Simulation summary

When Cu4Cd2SnSiS2Se6 (space group Cm, No. 8) (uniaxial strain ∥ [001]: +2%) is calculated with r²SCAN, the mean atomic volume is 22.8 Å³/atom. We ran GGA-PBEsol on O3-NaScO2 (space group R-3m) and found that its mean atomic volume is 11.6 Å³/atom. When it is measured, the volume is 11.77 Å³/atom (diffraction). We ran MACE-MPA-0 (machine-learned potential) on In3AlNAs3 (space group P3m1) and found that its mean atomic volume is 24.1 Å³/atom. When CuZnAs (space group P63mc) (-4.5% biaxial strain in the (11-20) plane) is calculated with r²SCAN, the mean atomic volume is 16.7 Å³/atom. We ran HSE06 on the yttrium cobalt carbide YCoC (space group P4_2/mmc, No. 131) (remark: doubtful) and found that its mean atomic volume is 15.7 Å³/atom. We ran HSE06 on the strontium zinc oxide Sr2ZnO3 (space group P-3m1, No. 164) and found that its mean atomic volume is 14.4 Å³/atom. When the rhodium copper fluoride RhCuF6 (space group C2/m, No. 12) (C2/m-type order, 33% pairs of dissimilar atoms) is calculated with r2SCAN+rVV10, the mean atomic volume is 11.9 Å³/atom. We ran EAM (force field) on intermetallic Au3Cu (space group Pmmn, No. 59) and found that its mean atomic volume is 15.3 Å³/atom. Measurements on Au3Cu (Pm-3m) find a volume of 17.07 Å³/atom (diffraction). We ran PET-OMat-S (machine-learned potential) on FeCu3C6N6 (space group P-31m) (-1.5% biaxial strain in the (11-20) plane) and found that its mean atomic volume is 17.4 Å³/atom. We ran SOGGA on MgCd3Se3Te (space group Pmm2) (-1% biaxial strain in the (001) plane) and found that its mean atomic volume is 22.6 Å³/atom. We ran GGA-PBEsol on intermetallic Co2In2Cu (space group R3m, No. 160) and found that its mean atomic volume is 15.0 Å³/atom. When NbW3S3Se5 (space group P3m1, No. 156) is calculated with rev-vdW-DF2, the mean atomic volume is 19.8 Å³/atom. We ran HSE06+D3 on carbon tetrafluoride (space group Cmc2_1, No. 36) (external pressure of 3 GPa) and found that its mean atomic volume is 11.0 Å³/atom. When CF4 (C2/c) at ambient pressure is measured, the volume is 13.28 Å³/atom (diffraction). When the calcium lead chloride Ca2PbCl6 (space group P-31m, No. 162) ((0001)-plane biaxial strain: -0.75%) is calculated with PET-OMAD-S+D3(BJ) (machine-learned potential), the mean atomic volume is 26.7 Å³/atom. When the scandium molybdenum boride ScMo2B6 (space group P6/mmm, No. 191) is calculated with HSE12, the mean atomic volume is 8.8 Å³/atom. When the chromium manganese arsenide CrMnAs2 (space group Pmn2_1, No. 31) ((100)-plane biaxial strain: +0.5%) is calculated with HSEsol (remark: doubtful: it relaxed to a cell whose proportions differ from the given one's by over 8%), the mean atomic volume is 17.2 Å³/atom. We ran SevenNet-l3i5 (machine-learned potential) on La4Ni3PtO10 (space group P-1) and found that its mean atomic volume is 13.5 Å³/atom. We ran HSE06 on RbAu2PSe4 (space group I222, No. 23) ((001)-plane biaxial strain: +0.75%) and found that its mean atomic volume is 31.2 Å³/atom. When Li3AcAs2 (space group P-3m1) is calculated with N12-SX, the mean atomic volume is 20.0 Å³/atom. We ran r²SCAN on the cesium sodium chromium fluoride Cs2NaCrF6 (space group Fm-3m, No. 225) and found that its mean atomic volume is 16.4 Å³/atom. In experiments on Cs2NaCrF6 (R-3m), the volume is 16.88 Å³/atom (diffraction). When cubic perovskite SrNbO3 (space group Pm-3m) is calculated with rSCAN, the mean atomic volume is 13.1 Å³/atom. Measurements on SrNbO3 (Pnma) find a volume of 13.07 Å³/atom (diffraction). We ran GFN1-xTB (tight binding) on 3R-tungsten disulfide (remark: doubtful: it relaxed to a cell whose proportions differ from the given one's by over 8%) and found that its mean atomic volume is 16.9 Å³/atom. Measurements on it find a volume of 17.74 Å³/atom (diffraction). We ran GFN1-xTB (tight binding) on the titanium niobium sulfide TiNb3S8 (space group P-3m1, No. 164) (remark: doubtful: it relaxed to a cell whose proportions differ from the given one's by over 8%) and found that its mean atomic volume is 15.5 Å³/atom. When the strontium copper fluoride SrCuF4 (space group I4/mcm, No. 140) is calculated with SevenNet-0 (machine-learned potential), the mean atomic volume is 14.7 Å³/atom. In the lab, SrCuF4 (I4/mcm) shows a volume of 14.16 Å³/atom (diffraction). When the europium nickel antimonide EuNi4Sb2 (space group R-3m, No. 166) is calculated with GGA-PBEsol, the mean atomic volume is 16.8 Å³/atom. We ran N12 on the platinum iridium germanide PtIr3Ge2 (space group P-6m2, No. 187) and found that its mean atomic volume is 14.4 Å³/atom. We ran GGA-PBEsol on CsSmO2 (space group R-3m) and found that its mean atomic volume is 18.9 Å³/atom. When CsSmO2 (P63/mmc) is measured, the volume is 19.49 Å³/atom (diffraction). When nickel germanate (space group Fd-3m, No. 227) (external pressure of 7.5 GPa) is calculated with r²SCAN, the mean atomic volume is 9.6 Å³/atom. When intermetallic CrFeIr2 (space group Pmmm, No. 47) ((001)-plane biaxial strain: +2%) is calculated with MACE-MPA-0 (machine-learned potential), the mean atomic volume is 13.7 Å³/atom. We ran r²SCAN on potassium pentaselenide (space group C2/m, No. 12) and found that its mean atomic volume is 29.2 Å³/atom. When Sr2Ca2Sb2Te (space group I4/mmm) is calculated with GGA-PBEsol, the mean atomic volume is 37.6 Å³/atom. We ran LDA on carbon disulfide (space group P4_2/mnm, No. 136) and found that its mean atomic volume is 22.8 Å³/atom.